Computed values

PBEsol gives hexagonal manganese germanide Mn3Ge (P63/mmc, no. 194) (under an applied pressure of 12 GPa) an average volume per atom of 10.9 Å^3/atom. r2SCAN predicts that Sr2HfPtO6 (C2/m) (at 10 GPa) has an average volume per atom of 12.3 Å^3/atom. PET-OMat-S (machine-learned potential) gives tetragonal niobium cobalt germanide NbCo4Ge5 (P4/mmm, no. 123) an average volume per atom of 13.4 Å^3/atom. r2SCAN gives rhombohedral La2MnNiO6 (R-3, no. 148) an average volume per atom of 11.5 Å^3/atom. Stillinger-Weber (force field) predicts that rhombohedral cadmium mercury sulfide CdHg3S4 (R3m, no. 160) (uniaxially strained by +1.6% along [1-100]) has an average volume per atom of 25.2 Å^3/atom. MEAM (force field) gives rhombohedral intermetallic W6Ni7 (R-3m, no. 166) (+1.5% isotropic strain within the (0001) plane) an average volume per atom of 13.0 Å^3/atom. HSE12s predicts that rhombohedral intermetallic Sc4PtAu2Ga (R-3m, no. 166) has an average volume per atom of 19.0 Å^3/atom. r2SCAN+rVV10 gives beta-tin selenide an average volume per atom of 26.6 Å^3/atom. Experimentally, SnSe (Fm-3m) has a volume of 27.27 Å³/atom (diffraction). PET-OMat-S (machine-learned potential) gives tetragonal silver nickel silicide Ag3Ni4Si (P4/mmm, no. 123) (under an applied pressure of 9 GPa) an average volume per atom of 12.6 Å^3/atom. PET-OMAD-S (machine-learned potential) predicts that BeMg3S2Se2 (R3m) (-1.5% biaxial strain in the (10-10) plane) has an average volume per atom of 21.7 Å^3/atom. SevenNet-l3i5 (machine-learned potential) gives Mo2Co3Al (Cmmm) (at 4 GPa) an average volume per atom of 12.5 Å^3/atom. r2SCAN+rVV10 predicts that rhombohedral O6Si3Sn (R3, no. 146) (ordered R3 structure with 50% unlike-atom pairs) has an average volume per atom of 12.3 Å^3/atom. vdW-DF3-opt2 gives cubic intermetallic PtAg (Fd-3m, no. 227) an average volume per atom of 16.0 Å^3/atom. PBEsol gives RbRhS2 (R-3m) an average volume per atom of 20.4 Å^3/atom. r2SCAN gives 3C-silver (-0.75% isotropic strain within the (111) plane) (remark: doubtful: the k-mesh, or the interpolation on it, may be too coarse) an average volume per atom of 17.1 Å^3/atom. As measured, unstrained Ag (Fm-3m) has a volume of 17.05 Å³/atom (293 K, diffraction). r2SCAN gives tetragonal intermetallic Co5Ni3 (I-4m2, no. 119) an average volume per atom of 10.6 Å^3/atom. PBEsol predicts that monoclinic CuFO (C2/m, no. 12) has an average volume per atom of 12.0 Å^3/atom. PBEsol predicts that Rh3Pd2 (R-3m) has an average volume per atom of 13.9 Å^3/atom. PET-MAD-S 1.6 (machine-learned potential) gives tetragonal intermetallic Ba6InAu (I4/mmm, no. 139) an average volume per atom of 49.4 Å^3/atom. SevenNet-l3i5 (machine-learned potential) predicts that Ru5Pt4 (I4/mmm) (+2% uniaxial strain along [110]) has an average volume per atom of 14.7 Å^3/atom. r2SCAN predicts that WC-type NbN (P-6m2) has an average volume per atom of 10.9 Å^3/atom. As measured, NbN (P-6m2) has a volume of 10.44 Å³/atom (diffraction). r2SCAN predicts that VMn3 (Pm-3m) has an average volume per atom of 11.2 Å^3/atom. HSE06 predicts that BeCP2 (I-42d) has an average volume per atom of 19.4 Å^3/atom. PBEsol gives rhombohedral ruthenium cobalt oxide RuCoO3 (R-3, no. 148) an average volume per atom of 9.3 Å^3/atom. r2SCAN predicts that Pb6SiGeO2 (P4/mmm) has an average volume per atom of 24.6 Å^3/atom. PBEsol predicts that monoclinic yttrium iron cobalt germanide Y2FeCoGe4 (C2, no. 5) (+2.25% isotropic strain within the (001) plane) has an average volume per atom of 17.6 Å^3/atom. PBEsol gives CaMgZn2Se4 (P1) an average volume per atom of 26.2 Å^3/atom. r2SCAN gives monoclinic Al2K2SSe3 (Pm, no. 6) an average volume per atom of 31.7 Å^3/atom. r2SCAN gives L12 AlPt3 (+0.8% isotropic strain within the (110) plane) an average volume per atom of 14.9 Å^3/atom. r2SCAN predicts that trigonal C3N3Nb5Ti (P3m1, no. 156) has an average volume per atom of 11.1 Å^3/atom. PBEsol predicts that hexagonal calcium gold arsenide CaAuAs (P-62m, no. 189) has an average volume per atom of 20.4 Å^3/atom. HSE06+D3 predicts that triclinic C22H8S6 (P-1, no. 2) (under an applied pressure of 1 GPa) (remark: doubtful: the cell isn't fully relaxed) has an average volume per atom of 11.5 Å^3/atom. Experiment gives C22H8S6 (P-1) at ambient pressure a volume of 12.17 Å³/atom (298 K, diffraction).